Within PBEsol, gamma-TiAl is found to have a volume of 16 Å³/atom.
Co1 Ge1 Ni1 Si1 [#4] was studied in PBE, where its volume equals 12 Å³/atom.
Mg1 S1 Se1 Zn1 [#156] was studied in PBE, where its volume equals 23 Å³/atom.
Within LDA, Au3 Cu1 Sn4 [#10] is found to have a volume of 21 Å³/atom.
Within PBEsol, ordered SnS0.5Te0.5 [#123] is found to have a volume of 29 Å³/atom.
Within PBE, B2 Hg1 O6 Ti1 [#148] ((0001) in-plane biaxial strain of +0.75%) is found to have a volume of 11 Å³/atom.
Within LDA, AlBNAs [P-6m2] is found to have a volume of 15 Å³/atom.
When Ag3 In1 (Pm-3m) is measured, the volume is 17.79 Å³/atom (diffraction). Within PBEsol, Ag3 In1 [#65] is found to have a volume of 18 Å³/atom.
In the lab, RuTi (Pm-3m) shows a volume of 14.42 Å³/atom (diffraction). Within r²SCAN+rVV10, CsCl-type RuTi is found to have a volume of 14 Å³/atom.
Ge1 Pd6 Si2 [#189] (+1% [11-20] uniaxial strain) was studied in LAK, where its volume equals 15 Å³/atom.
Within PBEsol, ordered Ge0.5Si2.5C [#160] ((0001) in-plane biaxial strain of +1%) is found to have a volume of 15 Å³/atom.
Al2 As1 Ga4 P5 [#25] (pressure: 3 GPa) was studied in GFN1-xTB (tight binding), where its volume equals 21 Å³/atom.
When CsPb2Cl5 (I4/mcm) at ambient pressure is measured, the volume is 30.19 Å³/atom (223 K, diffraction). tetragonal CsPb2Cl5 (pressure: 1 GPa) was studied in SevenNet-0+D3(BJ) (machine-learned potential), where its volume equals 29 Å³/atom.
Within PET-MAD-S 1.6 (machine-learned potential), As1 Ga1 In1 Sb1 [#25] ((001) in-plane biaxial strain of +1.2%) is found to have a volume of 29 Å³/atom.
In experiments on MgCu2 (Fd-3m), the volume is 14.42 Å³/atom (diffraction). cubic Laves phase MgCu2 was studied in PBE, where its volume equals 15 Å³/atom.
Cu2 Hf1 Se4 Zn1 [#82] (+2% [001] uniaxial strain) was studied in MACE-MPA-0 (machine-learned potential), where its volume equals 24 Å³/atom.
Mo2 Nb1 Zr1 [#10] was studied in PBE, where its volume equals 18 Å³/atom.
ordered W0.5Mo0.5N [#44] (-0.5% [100] uniaxial strain) was studied in PBEsol, where its volume equals 10 Å³/atom.
Within PET-OMAD-S (machine-learned potential), C3 Si2 Ta3 W2 [#160] is found to have a volume of 13 Å³/atom.
Experiment gives Ge1 O2 (P42/mnm) a volume of 9.22 Å³/atom (diffraction). Within PBE+D3(BJ), Ge1 O2 [#46] is found to have a volume of 19 Å³/atom.
Mo2 Nb1 S8 W1 [#25] (pressure: 1.5 GPa) was studied in PBE+D3(BJ), where its volume equals 17 Å³/atom.
In the lab, Au3 Rb3 Sb2 (R-3m) shows a volume of 32.49 Å³/atom (diffraction). Au3 Rb3 Sb2 [#166] was studied in PBEsol+D3(BJ), where its volume equals 29 Å³/atom.
Within PET-OMAD-S (machine-learned potential), Co3NiSi8 [R-3m] (+1% uniaxial strain along [11-20]) is found to have a volume of 13 Å³/atom.
beta-InSe was studied in PBE+D3, where its volume equals 30 Å³/atom.